Formula; Symmetry; Case; measured; Functional; Remark; Result
Ru3Pt4NiAl4; #8; Au replacing Pt (next to 3 Al and 5 Ru), 1-in-12 replacement; -; optB88-vdW; doubtful: it includes the strain energy of another functional's geometry; substitution energy E_sub 0.82 eV
Sc2IrPt; #123; (1 1 0)-oriented surface, 4.5 Å thick film; -; HISS; doubtful: it includes the strain energy of another functional's geometry; surface formation energy 1.63 J/m^2
ordered Cd0.8Zn0.2Te; #8; -; Cd0.8Zn0.2Te (alloy, F-43m): band gap 1.57 eV (300 K, optical transmission cut-on); DFT-r2SCAN; -; "calculated widest band gap in the vicinity of the Fermi level 1.225 eV; calculated electronic gap between occupied and empty levels 1.225 eV"
wurtzite-derived Zn3MoN4; -; S replacing N (site 2 of 3), 1-in-16 replacement; -; BLYP; -; "total spin magnetic moment of the cell 1 Bohr magnetons; maximum atom-resolved spin moment 0.582 Bohr magnetons"
MgZrSb; -; film with its surfaces parallel to the (001) planes, around 7 Å in thickness, indices relative to the ordered structure's axes, outermost Mg exchanged for Zn; -; WC; -; E_vac − E_F 4.38 eV
Sr2YSbO6; #148; (11-20)-oriented surface, 8.8 Å thick film; -; DFT-PBEsol; -; surface formation energy 1.20 J/m^2
Ca2Pd6Sb; C2/m; (100) surface, 9.5 Å film; -; DFT (LDA); -; near-Fermi-level density of states (DOS, window half-width ≈ 0.2 eV) 0.453 states/eV per atom
Mo2S2SeTe; Pm; -; -; rVV10; -; atomic volume 21.3 Å³ per atom
YCr2O6; P-31m; (10-11) surface, 12.7 Å film; -; DFT-r2SCAN; -; VBM depth below vacuum 5.49 eV
CsHg2TlTe2Se2; C2; -; -; DFT-r2SCAN; -; "calculated density 6.091 g/cc; average nearest-neighbour interatomic distance 2.748 Å; a-axis length 11.37 Å; b lattice parameter 9.674 Å; c 7.202 Å; conventional-cell β 127.5 °"
LiTaIrAl; #216; (1 1 0)-oriented surface, 6.5 Å thick film; -; DFT-r2SCAN; -; surface formation energy 2.44 J/m^2
rutile-type tungsten dioxide; -; (1 0 1)-oriented surface, 7.1 Å thick film; -; PET-OMAD-S (machine-learned potential); -; surface formation energy 1.50 J/m^2
D022 vanadium trialuminide; -; (1 0 0)-oriented surface, 3.7 Å thick film; -; DFT-PBEsol; -; "near-Fermi-level density of states (DOS, window half-width ≈ 0.2 eV) 0.776 states/eV per atom; spin polarization ratio near the Fermi energy -7.85 %; maximum atom-resolved spin moment 1.319 Bohr magnetons"
La2Cu3ZnAl4; P-4m2; neutral Al vacancy (site 2 of 3), 30-atom cell; -; DFT-HSE06; -; near-Fermi-level density of states (DOS, window half-width ≈ 0.4 eV) 0.476 states/eV per atom
SrAu2Ga2Sn; #164; -; -; DFT-r2SCAN; -; "a-axis length 4.494 Å; c 7.767 Å; calculated density 9.043 g/cc; average nearest-neighbour interatomic distance 2.796 Å; min. internuclear distance 2.604 Å"
ScIBr; P21/m; -; -; r²SCAN+D3(BJ)-ATM; -; atomic volume 30.2 Å³ per atom
CsY2TlSe4; #187; -; -; HSEsol; -; calculated direct band gap 2.926 eV
La3BiS2; #164; (11-20)-oriented surface, 4.3 Å thick film; -; DFT-HSE06; doubtful: it includes the strain energy of another functional's geometry; surface formation energy 0.84 J/m^2
HfNb4N5; #87; -; -; SevenNet-l3i5 (machine-learned potential); -; "shear modulus (VRH average) 93.01 GPa; isotropic Young's modulus in the Voigt–Reuss–Hill (VRH) scheme 251.7 GPa; C11 406.0 GPa; C12 233.7 GPa; C13 182.0 GPa; C33 578.4 GPa"
ordered Cd0.2Mg0.8O; #82; -; -; N12; -; m_e* 0.35 m_e
Mn2Pt6Ni; Fmmm; -; -; DFT-PBEsol; not the ground state; "near-Fermi-level density of states (DOS, window half-width ≈ 0.2 eV) 0.931 states/eV per atom; spin polarization ratio near the Fermi energy 41.69 %; shear modulus (VRH average) 91.37 GPa; isotropic Young's modulus in the Voigt–Reuss–Hill (VRH) scheme 243.2 GPa; maximum atom-resolved spin moment 3.364 Bohr magnetons; ν_VRH 0.331"
perovskite cesium cadmium fluoride; -; -; -; DFT-HSE06; -; "calculated widest band gap in the vicinity of the Fermi level 5.379 eV; calculated electronic gap between occupied and empty levels 5.379 eV"
Sc6Te3SeS2; C2/m; neutral Sc-on-Te antisite (site 2 of 2), 36-atom cell, from the pure elements; -; r²SCAN+SOC; doubtful: it includes the strain energy of another functional's geometry; defect formation energy 4.96 eV
Co4InS8; #216; -; -; DFT-PBEsol; without LO-TO splitting; maximum zone-center phonon frequency (no LO-TO splitting) 428 cm-1
NbAlC; #129; (1 1 0)-oriented surface, 4.4 Å thick film; -; HLE17; doubtful; near-Fermi-level density of states (DOS, window half-width ≈ 0.2 eV) 0.457 states/eV per atom
Fe3Co; P4/nmm; -; -; DFT-PBEsol; without LO-TO splitting; maximum zone-center phonon frequency (no LO-TO splitting) 317 cm-1
ordered Sn0.4Ge0.6; #8; Si replacing Sn (next to 3 Ge and 1 Sn), 1-in-12 replacement; -; HISS; -; near-Fermi-level density of states (DOS, window half-width ≈ 0.4 eV) 0.019 states/eV per atom
FeSi-type PdAl; -; Mg replacing Pd, 1-in-16 replacement; -; DFT-r2SCAN; doubtful; substitution energy E_sub 1.54 eV
calcium orthovanadate; #166; -; Ca3V2O8 (R3c): refractive index 1.89 (single crystal); MN12-SX; -; "energy at which optical absorption first reaches 10 per micrometre 5.727 eV; R at 589 nm 10.89 %; 589 nm refractive index 1.985; extinction coefficient k at 589 nm 0.000; 193 nm refractive index 2.076; extinction coefficient k at 193 nm 1.147"
CdAt2; #166; 2D slab, 1-layer; -; TASK; -; E_vac − E_CBM 3.09 eV
Co2Ga2Ge; P-3m1; Sn substituting for Ga, 1 in 12; -; DFT-r2SCAN; -; near-Fermi-level density of states (DOS, window half-width ≈ 0.4 eV) 0.589 states/eV per atom
LaRh2Si2; I4/mmm; -; -; PBEsol+DMFT; -; "maximum long-time d-shell magnetic moment in the paramagnetic phase 0.054 Bohr magnetons; largest instantaneous d-shell moment m_inst 1.191 Bohr magnetons; quasiparticle mass renormalisation 1.043"